First-principles data

Crystal & Symmetry & Case & lab value & Method & Remark & Result \\
\hline
MnCoPd$_{3}$Ni$_{3}$ & #115 & +2% uniaxial strain along [001] & - & SevenNet-l3i5 (machine-learned potential) & - & strain energy per atom 1.840 meV per atom; axial stress under uniaxial loading (tensile positive) 2.332 GPa \\
Sr2HfPbO6 & C2/m & - & - & optB88-vdW & - & directionally averaged hole effective mass (harmonic mean) 2.404 m_0 \\
Co$_{2}$Pd$_{2}$SiGe & #187 & at 4 GPa & - & PBE & - & cell parameter a 4.033 Å; cell parameter along the c axis 5.403 Å; crystallographic density D$_{x}$ 9.411 g cm⁻³; mean nearest-neighbour (NN) spacing 2.441 Å; mean bond length between the Pd site and its 14 nearest neighbours 2.693 Å \\
NbTiN$_{2}$ & #123 & on the lattice of HfTiN2 & - & r2SCAN & - & bulk elastic modulus 273 GPa \\
BaPbSn2O6 & P4/mmm & at 5 GPa & - & HSE06@PBE & - & computed E$_{gap}$ 3.26 eV \\
rock salt VN & - & - & - & AM05 & - & density of states within about 0.2 eV of the Fermi energy 0.827 states/eV per atom \\
ZrVSi$_{4}$ & #3 & - & - & r2SCAN & doubtful: a label or description may not fit the structure that was computed & mean radius of the first coordination shell around the vanadium site 2.796 Å \\
ordered In$_{0.5}$Al$_{0.5}$N & #160 & at 8 GPa & - & PBEsol & - & cell parameter a 3.248 Å; cell parameter along the c axis 16.20 Å; crystallographic density D$_{x}$ 5.715 g cm⁻³; mean nearest-neighbour (NN) spacing 1.925 Å; mean bond length between the N site and its 4 nearest neighbours 2.006 Å \\
Sr2AlVO6 & Fm-3m & - & - & CHGNet 0.3.0 (machine-learned potential) & - & frequency of the lowest Γ-point optical mode (negative values denote imaginary frequencies) 97.63 cm^-1 \\
SrCuOS & #47 & - & - & PBEsol & - & ⟨v$_{F}$⟩ 4.953 10⁵ m/s \\
cristobalite-type BPO4 & I-4 & +0.5% uniaxial strain along [100] & - & HSE06@PBE & - & computed E$_{gap}$ 9.55 eV \\
Hf3ZrO8 & Amm2 & +3.38% shear strain between [010] and [100] & - & WC & - & computed minimum direct energy gap 4.235 eV \\
BiNbTe4 & P-6m2 & - & - & PBE+D3(BJ) & - & V/N 27.8 Å³ per atom \\
LaAlO$_{3}$ & #140 & +3% uniaxial strain along [001] & - & PBE & - & average transverse strain -0.828 % \\
Li$_{2}$SiO$_{3}$ & #36 & -2.4% biaxial strain in the (001) plane & - & rev-vdW-DF2 & - & directionally averaged hole effective mass (harmonic mean) 2.837 m_0; strain energy per atom 5.885 meV per atom; direction-averaged in-plane stress σ$_{ip}$ (positive for tension) -4.125 GPa \\
ThZn$_{2}$ & #191 & +2.4% shear strain between [1-100] and [11-20] & - & LAK & - & density of states within about 0.2 eV of the Fermi energy 1.017 states/eV per atom \\
AgAlTe$_{2}$ & #38 & - & - & LDA & - & density of states within about 0.2 eV of the Fermi energy 0.233 states/eV per atom; ⟨v$_{F}$⟩ 9.451 10⁵ m/s \\
AgCrSe$_{2}$ & #160 & -1.5% biaxial strain in the (11-20) plane & unstrained AgCrSe2 (hexagonal delafossite-type, polar R3m): saturation moment per atom 0.7 μB (single crystal, in a saturating field, pulsed-field magnetization) & PBE & - & net magnetization 0.75 Bohr magnetons per atom \\
Sn$_{2}$CGe & #156 & - & - & PBEsol & - & formation enthalpy 0.64 eV atom⁻¹ \\
Al3As2Sb & P3m1 & - & - & rSCAN & - & conduction-band effective mass 0.33 m_0 \\
rhombohedral BaTiO$_{3}$ & - & -1.2% biaxial strain in the (0001) plane & unstrained BaTiO3 (phase not stated): electron mass 10 m_e (smallest effective mass, slightly oxygen-deficient) & vdW-DF-cx & - & conduction-band effective mass 0.76 m_0 \\
Li$_{2}$TaNbO$_{6}$ & #83 & at 2 GPa & - & PBEsol & - & cell parameter a 5.338 Å; cell parameter along the c axis 3.903 Å; crystallographic density D$_{x}$ 5.729 g cm⁻³; mean nearest-neighbour (NN) spacing 2.039 Å; minimum first-shell distance around Nb 1.952 Å; longest Nb bond length in the first coordination shell 1.970 Å \\
ordered MoS$_{1.5}$Se$_{0.5}$ & #164 & +3% biaxial strain in the (0001) plane & - & PBE+D3(BJ) & - & cell parameter a 3.274 Å; cell parameter along the c axis 24.24 Å; crystallographic density D$_{x}$ 5.417 g cm⁻³; mean nearest-neighbour (NN) spacing 2.444 Å; minimum first-shell distance around Mo 2.420 Å; longest Mo bond length in the first coordination shell 2.535 Å \\
NbWS$_{2}$Se$_{2}$ & - & free-standing 2D crystal & - & PBE & - & workfunction 5.55 eV \\